Calculated properties

compound & symmetry & method & average volume per atom [Å^3/atom] & experiment \\
\hline
Sr$_{8}$Ge$_{3}$N$_{4}$ & No. 9 & r2SCAN+rVV10 & 25.2 & - \\
K$_{2}$TiSi$_{6}$O$_{15}$ & No. 9 & DFT-r2SCAN & 13.8 & volume 13.73 Å³/atom (diffraction) \\
CdNiSnO$_{4}$ & No. 74 & r2SCAN+U & 12.6 & - \\
Sc2NiRh3 & R-3m & DFT-r2SCAN & 15.4 & - \\
Mo5SiB2 & I4/mcm & DFT-r2SCAN & 12.6 & volume 12.47 Å³/atom (diffraction) \\
HfTiC & Pmmn & DFT-r2SCAN & 14.8 & - \\
cadmium monoxide & No. 140 & DFT-r2SCAN & 17.2 & CdO (Fm-3m): volume 12.95 Å³/atom (diffraction) \\
Ti$_{2}$Ta$_{2}$VB$_{6}$ & No. 65 & DFT-r2SCAN & 10.0 & - \\
C$_{18}$H$_{8}$F$_{2}$S$_{2}$ & No. 14 & r2SCAN+rVV10 & 10.6 & - \\
Ba7PSe5 & Cmcm & r2SCAN+rVV10 & 36.8 & - \\
La$_{6}$Ge$_{3}$N$_{2}$ & No. 139 & DFT-r2SCAN & 27.3 & - \\
Er$_{5}$Ru$_{19}$P$_{12}$ & No. 189 & DFT-r2SCAN & 14.6 & - \\
Sc$_{6}$PdCu$_{2}$ & No. 71 & DFT-r2SCAN & 19.9 & - \\
AgMnInCl6 & P42nm, no. 102 & r2SCAN+U & 24.4 & - \\
Sc$_{2}$AlMoO$_{6}$ & No. 146 & r2SCAN+U & 10.9 & - \\
NiIr2Cu & C2/m & DFT-r2SCAN & 12.9 & - \\
K$_{3}$CeTm$_{3}$S$_{8}$ & No. 166 & r2SCAN+rVV10 & 26.5 & - \\
Ba$_{3}$Hf$_{2}$O$_{7}$ & No. 139 & DFT-r2SCAN & 15.8 & - \\
Ca$_{2}$Mo$_{2}$Si$_{2}$C & No. 12 & DFT-r2SCAN & 18.2 & - \\
RbTi$_{3}$NbO$_{9}$ & No. 31 & DFT-r2SCAN & 13.0 & - \\
RuGa$_{2}$Al$_{6}$ & No. 189 & DFT-r2SCAN & 15.8 & - \\
MnRhVSe$_{4}$ & No. 1 & DFT-r2SCAN & 19.9 & - \\
RbLiCeBr$_{6}$ & No. 163 & r2SCAN+rVV10 & 35.9 & - \\
V$_{5}$Rh$_{6}$Ge & No. 71 & DFT-r2SCAN & 13.6 & - \\
C$_{11}$H$_{17}$NO$_{3}$ & No. 1 & r2SCAN+rVV10 & 8.3 & volume 8.79 Å³/atom (150 K, diffraction) \\
Y$_{2}$CdGe$_{2}$ & No. 127 & DFT-r2SCAN & 22.4 & - \\
K$_{2}$TlLaCl$_{6}$ & No. 14 & r2SCAN+rVV10 & 32.0 & - \\
Hf$_{4}$FeP & No. 124 & DFT-r2SCAN & 18.0 & - \\
GdRh$_{4}$B$_{4}$ & No. 137 & DFT-r2SCAN & 11.7 & - \\
C$_{14}$H$_{20}$O$_{3}$S & No. 5 & r2SCAN+rVV10 & 9.0 & - \\
CaSnF6 & P312 & DFT-r2SCAN & 15.2 & - \\
Cs$_{2}$Co$_{3}$(N$_{3}$)$_{8}$ & No. 14 & DFT-r2SCAN & 15.8 & volume 16.21 Å³/atom (diffraction) \\